According to DFT-PBE, Cd3Se4Zn [P3m1] ((0001)-plane biaxial strain: -1.5%) has a V/N of 27.4 Å³ per atom.
According to PET-OMat-S (machine-learned potential), CGeSi4Sn2 [Pm] has a heat of formation of 0.29 eV atom⁻¹.
At the MACE-MPA-0 (machine-learned potential) level, kappa-phase Hf9SW4 ((0001)-plane biaxial strain: +2%) shows an energy relative to the unstrained structure of 9.347 meV atom⁻¹ and a mean in-plane stress (negative in compression) of 3.821 GPa.
According to PET-OMat-S (machine-learned potential), Cu2PbPAs [P4mm] has a heat of formation of 0.08 eV atom⁻¹.
According to DFT-PBEsol, C5Si4Sn [P3m1] (+4.5% strain along the [11-20] axis, no transverse cell relaxation) has a directionally averaged hole effective mass (harmonic mean) of 0.589 m0, an energy relative to the unstrained structure of 27.89 meV atom⁻¹ and a stress along the uniaxial loading direction (positive for tension) of 16.75 GPa.
At the DFT (r2SCAN) level, ScAs (scandium monoarsenide) [P63/mmc] (initialized in the NiAs-type phase) shows a V/N of 21.2 Å³ per atom. As measured, ScAs (Fm-3m) has a volume of 20.39 Å³/atom (diffraction).
According to SCAN, Al2CuRh [Fm-3m] has a density of states within about 0.2 eV of the Fermi energy of 0.342 states/eV per atom and a ⟨vF⟩ of 8.736 10⁵ m/s.
According to MACE-MPA-0 (machine-learned potential), Pb2ZrTiO6 (lead zirconate titanate 50/50) [P4/mmm] has a V/N of 13.8 Å³ per atom.
According to DFT-PBEsol, CdGeSb4P2 [P-6m2] (at 3 GPa) has a unit-cell parameter a of 3.823 Å, a c of 14.07 Å, a volumetric mass density of 6.846 g cm⁻³, an average nearest-neighbor distance of 2.777 Å and an avg. 1NN shell distance (Sb site) of 2.770 Å.
According to LAK, Mo2S7SeW2 [Pm] has a calculated energy gap of 1.01 eV.
According to PET-OMat-S (machine-learned potential), NiCu4Al5 [C2/m] has a bulk modulus B0 of 118 GPa.
At the DFT-PBEsol level, MnAs (manganese monoarsenide) [P63/mmc] (starting from the P63/mmc structure) shows a net magnetization of 1.21 μB per atom. In the lab, it shows a saturation moment per atom of 1.7 μB (NiAs type, extrapolated to 0 K, magnetization).
At the DFT-PBEsol level, As3In2PSb2 [Pmm2] shows a heat of formation of -0.02 eV atom⁻¹.
According to MACE-MPA-0 (machine-learned potential), InNi2Sn [Fm-3m] has a bulk modulus B0 of 109 GPa.
According to PET-OMat-S (machine-learned potential), MoTa2W2 [I4mm] ((001)-plane biaxial strain: +1%) has an energy relative to the unstrained structure of 3.990 meV atom⁻¹ and a mean in-plane stress (negative in compression) of 3.775 GPa.
According to AM05, Pt2Co2SiGe3 [Pm] has a density of states within about 0.2 eV of the Fermi energy of 0.230 states/eV per atom.
At the DFT (r2SCAN) level, B2C3Cd6O3 [Pmm2] shows a density of states within about 0.4 eV of the Fermi energy of 0.181 states/eV per atom.
According to DFT (LDA), AlInP2 [P3m1] has a speed of sound (shear waves, polycrystal) of 3.224 km/s and a θD^el of 380.0 K.
At the MACE-MPA-0 (machine-learned potential) level, BaMgSe2 [R-3m] (at 4 GPa) shows a V/N of 26.4 Å³ per atom.
At the HSE06@PBE level, InI3 (indium triiodide) [P21/c] (under biaxial strain of +3% in the (001) plane, other dimensions fixed) shows a calculated direct band gap of 3.129 eV.
At the DFT (LDA) level, TiF [P63mc] (at 10 GPa) shows a calculated energy gap of 0.00 eV.
At the PET-OMat-S (machine-learned potential) level, Co2NiRuSi8 [R3m] shows a VRH shear modulus G of 46.63 GPa, a Young's modulus (Voigt–Reuss–Hill average) of 126.7 GPa, an elastic stiffness c11 of 204.6 GPa, an elastic stiffness c12 of 112.3 GPa, an elastic stiffness c13 of 122.9 GPa and an elastic stiffness c33 of 226.6 GPa.
According to HSE06@PBE, B2 rubidium chloride (+2.4% [110] uniaxial strain) has a calculated direct band gap of 6.450 eV. When unstrained RbCl (NaCl type, Fm-3m) is measured, the band gap is 8.2 eV.
According to PBE+D3(BJ), MoSe6Te2W3 [P3m1] ((0001)-plane biaxial strain: -1.5%) has a strain perpendicular to the (0001) plane of 0.615 %.